Computed values

Task: estimate the DFT-PBEsol result for ordered Hf0.5Ti0.5Te2 in Cmmm.
Answer: DOS near EF (about ±0.2 eV) 0.343 states/eV per atom

Q: What does DFT-PBEsol give for zinc-blende AlP in F-43m (+2% biaxial strain in the (111) plane)?
A: The volume is 21.1 Å^3/atom.

Q: What does DFT-PBEsol give for a 2D form of S2 Zr1 (+3% biaxial strain in its plane)?
A: The energy relative to the unstrained structure is 22.69 meV atom⁻¹ and the average in-plane stress (tensile positive) is 3.264 N/m.

Task: estimate the DFT-PBE result for ordered AlAs0.5P0.5 in R-3m.
Answer: lowest zone-centre optic mode frequency (negative when imaginary) 128.1 cm-1

Task: estimate the rev-vdW-DF2 result for orthorhombic ZnSnN2 in Pna21 (remark: doubtful: the gap is so narrow that the bands may be inverted).
Answer: hole effective mass mh* harmonically averaged over directions 0.107 m0

Task: estimate the PET-OMat-S+D3(BJ) (machine-learned potential) result for ordered CuCl0.25I0.75 in Cm (at 2 GPa).
Answer: volume 23.6 Å^3/atom

Q: What does DFT-PBEsol give for Fe1 Ni1 Pt1 in Imm2?
A: The crystallographic density Dx is 13.81 g/cm³, the average nearest-neighbor distance is 2.556 Å, the lattice constant a is 2.645 Å, the unit-cell parameter b is 3.563 Å, the cell parameter along the c axis is 7.901 Å and the average distance from the Pt site to its 12 nearest neighbors is 2.607 Å.

Q: What does DFT-PBEsol give for monoclinic WO3 in P21/c (-1% uniaxial strain along [010])?
A: The energy relative to the unstrained structure is 0.507 meV atom⁻¹ and the longitudinal stress in uniaxial tension (+) or compression (−) is -0.772 GPa.

Task: estimate the PET-OMAD-S (machine-learned potential) result for ordered Hf0.5Ti0.5GeSi in F222 (+2.4% biaxial strain in the (001) plane).
Answer: volume 16.3 Å^3/atom

Task: estimate the DFT (r2SCAN) result for Al2 Ni3 in P4/mmm (+2.25% biaxial strain in the (001) plane) (remark: doubtful).
Answer: largest local spin magnetic moment μ_spin 0.503 μB

Q: What does PET-OMat-S (machine-learned potential) give for Co2 Si2 Ta1 Ti1 in P21/m?
A: The volume is 13.2 Å^3/atom.

Task: estimate the DFT (LDA) result for tistarite (Ti2O3) (+3% biaxial strain in the (0001) plane) (remark: doubtful).
Answer: DOS near EF (about ±0.2 eV) 0.329 states/eV per atom

Q: What does PBE0@PBE give for Al2 O6 Sr1 Zr1 in R32 (on the lattice of BaAl2ZrO6)?
A: The calculated bandgap energy is 5.98 eV.

Q: What does DFT (r2SCAN) give for tetragonal perovskite SrTaNO2 (+1.5% biaxial strain in the (100) plane)?
A: The CBM effective mass is 0.48 m0.

Task: estimate the PET-MAD-S 1.6 (machine-learned potential) result for CuTlSn2P4 in I-4.
Answer: lowest zone-centre optic mode frequency (negative when imaginary) 67.80 cm-1

Q: What does PET-MAD-S 1.6+D3(BJ) (machine-learned potential) give for Bi1 Ga1 Se2 Te1 in R3m?
A: The ΔEf is -0.37 eV per atom.

Task: estimate the DFT-PBEsol result for Ga2AsSb in P-4m2 (at 2 GPa).
Answer: volume 24.9 Å^3/atom

Q: What does DFT (r2SCAN) give for ordered Sn0.25Ge0.75O2 in P2 (+2% uniaxial strain along [001], other dimensions held) (remark: doubtful)?
A: The hole effective mass mh* harmonically averaged over directions is 2.025 m0.

Task: estimate the DFT-PBE result for Cl2 Mg1 in P42/mnm (+1% biaxial strain in the (001) plane).
Answer: hole effective mass mh* harmonically averaged over directions 1.642 m0, energy relative to the unstrained structure 0.671 meV atom⁻¹ and average in-plane stress (σxx + σyy)/2 (tensile > 0) 0.506 GPa

Q: What does DFT-PBE give for Hf3Ge2 in P4/mbm (+3.6% uniaxial strain along [110], other dimensions held)?
A: The calculated bandgap energy is 0.00 eV.
In experiments on unstrained Hf3Ge2 (P4/mbm), the band gap is 0 eV (metallic, no gap).

Q: What does SevenNet-0 (machine-learned potential) give for ordered Mg0.5Zn0.5B2C2 in P2/m?
A: The lowest zone-centre optic mode frequency (negative when imaginary) is 37.51 cm-1.

Q: What does DFT-PBEsol give for Sr4PtO6 in R-3c (+2% uniaxial strain along [1-100])?
A: The lattice constant a is 9.825 Å, the cell parameter along the c axis is 11.82 Å, the crystallographic density Dx is 6.561 g/cm³, the average nearest-neighbor distance is 2.237 Å, the distance from strontium to the closest atom in its first coordination shell is 2.447 Å and the largest Sr–ligand distance in the first coordination shell is 2.826 Å.
Experimentally, unstrained Sr4PtO6 (K4CdCl6 type, R-3c) has a = 9.748, c = 11.879 Å.

Task: estimate the GW (G0W0 from PBE) result for Ga2AlAs3 in P3m1.
Answer: calculated bandgap energy 1.24 eV

Q: What does PBE+D3(BJ) give for Hf1 Se4 V1 in P2/m (-1.5% biaxial strain in the (100) plane)?
A: The calculated bandgap energy is 0.00 eV.